First-principles data

CdSnO2 (P4/nmm) was studied in LDA, where its hole mass (harmonic mean over directions) equals 0.637 m_e.
Within MACE-MPA-0 (machine-learned potential), GePb$_{2}$O$_{6}$ (C222, no. 21) is found to have a volume of 23.6 Å³/atom.
GaAs (gallium arsenide) ((110) plane strained biaxially by -1.2%) was studied in HSE06@PBE, where its calculated band gap equals 0.95 eV. In experiments on unstrained GaAs (zincblende, F-43m), the band gap is 1.42 eV (297 K, earlier measurement quoted from literature).
Within SCAN, cubic TiH$_{2}$ ([111] axis strained uniaxially by +2.4%) is found to have a volume of 7.0 Å³/atom. Experimentally, unstrained TiH2 (Fm-3m) has a volume of 7.25 Å³/atom (diffraction).
CaCu5-type LaCo5 (P6/mmm) was studied in SCAN, where its density of states within about 0.2 eV of the Fermi level equals 1.232 states/eV per atom, its spin polarisation near the Fermi level equals -77.05 % and its largest spin moment on one atom equals 1.692 μB. Experimentally, LaCo5 (P6/mmm) has an ordered moment of 1.6 μB (for Co, 293 K, time-of-flight neutron powder diffraction).
Within r²SCAN, BaSrZr2O6 (Pmm2) (+1.5% biaxial strain in the (001) plane, other dimensions held) is found to have a calculated band gap of 3.68 eV.
Within vdW-DF-cx, NiPt$_{3}$Ge$_{2}$Si$_{2}$ (Pm, no. 6) is found to have a density of states within about 0.2 eV of the Fermi level of 0.293 states/eV per atom.
InAlPSb (P3m1) (+2.25% biaxial strain in the (11-20) plane) was studied in GGA-PBEsol, where its lattice constant a equals 4.305 Å, its lattice constant c equals 7.124 Å, its density equals 4.359 g/cm³, its mean distance to the nearest neighbour equals 2.515 Å, its shortest distance from Sb to its first shell of neighbours equals 2.653 Å and its longest distance from Sb to its first shell of neighbours equals 2.865 Å.
Within MACE-MPA-0 (machine-learned potential), intermetallic MnCo$_{4}$Ni$_{3}$ (P-4m2, no. 115) is found to have a bulk modulus of 178 GPa.
TiNi$_{4}$As$_{2}$ (titanium nickel arsenide) (P4$_{2}$/mnm, no. 136) ([110] axis strained uniaxially by +1.5%) was studied in GGA-PBEsol, where its density of states within about 0.4 eV of the Fermi level equals 0.813 states/eV per atom, its energy relative to the unstrained cell equals 1.444 meV/atom and its uniaxial stress, positive in tension equals 2.450 GPa.
Within SCC-DFTB (tight binding), C (Fd-3m, no. 227) (+1.8% shear deformation between [110] and [001]) is found to have a calculated smallest direct gap of 6.655 eV. In the lab, unstrained C (diamond, Fd-3m) shows a smallest direct gap of 7.4 eV (single crystal, 300 K, type IIa, optical).
An ultrathin sheet of Hf$_{2}$ZrTaSe$_{8}$ (hafnium zirconium tantalum selenide) (-1% in-plane uniaxial strain perpendicular to the shortest lattice vector) was studied in WC, where its work function equals 5.15 eV.